With PBE0@PBE, we obtain for LaLuAl2O6 (No. 155) ((0001) in-plane biaxial strain of +2%) a computed smallest direct gap of 7.312 eV.
Calculations on InScO3 (C2/m) with HSEsol yield a computed smallest direct gap of 4.539 eV.
Calculations on K4PbI6 (No. 55) with LAK yield a computed smallest direct gap of 3.670 eV.
Calculations on Ti3GeO8 (No. 65) (keeping the Sn3GeO8 lattice) with GGA-PBE yield a computed smallest direct gap of 1.237 eV.
Calculations on ZnMgO2 (P4/nmm) with AM05 (remark: doubtful: it relaxed to a cell whose proportions differ from the given one's by over 8%) yield a computed smallest direct gap of 1.364 eV. As measured, ZnMgO2 (alloy, P63mc) has a band gap of 4.5 eV (film).
Calculations on wurtzite ZnS (No. 186) with GGA-PBEsol yield a computed smallest direct gap of 1.931 eV. Experimentally, ZnS (P63mc) has a band gap of 3.91 eV (2H, 2 K, gap at Gamma).
Calculations on TiSi3O8 (No. 156) with HSE06 hybrid DFT yield a computed smallest direct gap of 6.167 eV.
With HSE06 hybrid DFT, we obtain for Al2NP (P3m1) a computed smallest direct gap of 0.180 eV.
Calculations on Ba2ZrSnO6 (No. 123) with HSE06@PBE yield a computed smallest direct gap of 4.302 eV. Experimentally, BaZr0.5Sn0.5O3 (alloy, Pm-3m) has a band gap of 4.2 eV (UV-vis diffuse reflectance at room temperature).
With GGA-PBEsol, we obtain for CdZn4SSe4 (No. 44) a computed smallest direct gap of 1.151 eV.
With r2SCAN0, we obtain for Sc2InAlN4 (Pmmm) (+1.5% biaxial strain in the (001) plane) a computed smallest direct gap of 3.057 eV.
Calculations on polar orthorhombic ZrO2 (-1.5% equibiaxial strain in (001), other strain components zero) with PBE0@PBE yield a computed smallest direct gap of 6.736 eV. When unstrained ZrO2 (monoclinic, P21/c) is measured, the smallest direct gap is 5.3 eV (electron energy loss spectroscopy).
With DFT-LDA, we obtain for Pb2SnTiO6 (No. 25) (+1.6% equibiaxial strain in (001), other strain components zero) a computed smallest direct gap of 1.564 eV.
Calculations on HfSnO4 (P-4m2) (at 5 GPa) with GGA-PBE yield a computed smallest direct gap of 2.266 eV.
Calculations on BiVO4 (Pbcn) with HSE06 hybrid DFT yield a computed smallest direct gap of 3.814 eV.
Calculations on CdSSe4 (No. 31) with GGA-PBE yield a computed smallest direct gap of 0.758 eV.